DFT results

Compound, Space group, Case, Functional, Remark, Cell volume per atom [Å³ per atom], measured
Br2FeNiP2, "Pm, #6", -2.4% biaxial strain in the (001) plane, PBEsol, -, 16.1, -
As2In5P3, "R3m, #160", -, PET-OMat-S (machine-learned potential), -, 27.7, -
Al9TaTiW, "Fmm2, #42", -, RPBE, -, 15.7, -
IrNi2RuSi4Zr2, "C222, #21", -, PBE, -, 14.7, -
In3GaN4, P-43m, +0.75% biaxial strain in the (001) plane, PET-OMat-S+D3(BJ) (machine-learned potential), -, 14.7, -
CoRh2O4, Fd-3m, at 2 GPa, PBE, -, 11.1, -
Co2NiRuSi8, "R3m, #160", -3% uniaxial strain along [0001], PBE, -, 13.4, -
Ca2O6SnZr, "Pmm2, #25", -, PBEsol, -, 13.7, -
Pt, Fm-3m, -, RPBE, -, 15.9, volume = 15.09 Å³/atom (diffraction)
CZr, "P63/mmc, #194", -, PET-MAD-S 1.6 (machine-learned potential), -, 13.9, "CZr (Fm-3m): volume = 12.98 Å³/atom (298 K, diffraction)"
NbW, "Cmmm, #65", at 9 GPa, PET-OMat-S (machine-learned potential), -, 16.5, -
CaCo2O4, "Cmcm, #63", -1.5% biaxial strain in the (001) plane, LDA, -, 8.9, -
sapphire (Al2O3), -, -, LDA, -, 8.4, volume = 8.47 Å³/atom (diffraction)
N2NbTa, "P-6m2, #187", -, revTPSS, -, 10.8, -
rutile O2Ti, -, -3% biaxial strain in the (001) plane, PET-OMat-S+D3(BJ) (machine-learned potential), -, 10.1, unstrained O2Ti (P42/mnm): volume = 10.41 Å³/atom (diffraction)
CdMg2Te5Zn2, "Imm2, #44", -1.5% biaxial strain in the (010) plane, PBEsol, -, 30.7, -
Ge5Si3, "R3m, #160", +0.75% uniaxial strain along [0001], LDA, -, 21.7, -
Fe6GaSi, "P4/mmm, #123", at 10 GPa, PBEsol, -, 11.0, -
GeSnTe2, "Pmc21, #26", -, rVV10, -, 32.0, -
NbO8ScSi2, "I-4m2, #119", -, PBEsol, -, 10.4, -
DyMn2Si2, "I4/mmm, #139", -, PET-OMat-S (machine-learned potential), -, 15.6, -
GeSi2Sn, "R3m, #160", -1.5% uniaxial strain along [11-20], PBE, -, 24.6, -
NbSSeTaTe2, "P3m1, #156", -, r²SCAN+D3(BJ), -, 24.0, -
BaO6SrTi2, "R3m, #160", -2% biaxial strain in the (0001) plane, PBEsol+SOC, -, 11.9, -
O5Ta2, "Cmmm, #65", -2% biaxial strain in the (100) plane, PBEsol, -, 13.5, unstrained O5Ta2 (Pmmm): volume = 12.73 Å³/atom (diffraction)
GeNi3PtSi3, "Pm, #6", -, PET-OMat-S (machine-learned potential), -, 13.4, -
BN, "Fmm2, #42", +2.4% uniaxial strain along [100], GFN1-xTB (tight binding), -, 9.4, unstrained BN (F-43m): volume = 5.91 Å³/atom (diffraction)
Fe, Fm-3m, -, LDA, doubtful, 9.6, volume = 11.58 Å³/atom (diffraction)
K2Te, "Fm-3m, #225", -, r²SCAN, -, 45.7, volume = 45.15 Å³/atom (diffraction)
Br2CdCl2Mg, "Cm, #8", -, PET-OMat-S+D3(BJ) (machine-learned potential), -, 25.9, -
GaInO3, "R-3, #148", -, r²SCAN+rVV10, -, 11.0, GaInO3 (P63/mmc): volume = 11.42 Å³/atom (diffraction)
Mg3Na2P2S, "P4/mmm, #123", -, PET-OMAD-S (machine-learned potential), -, 18.8, -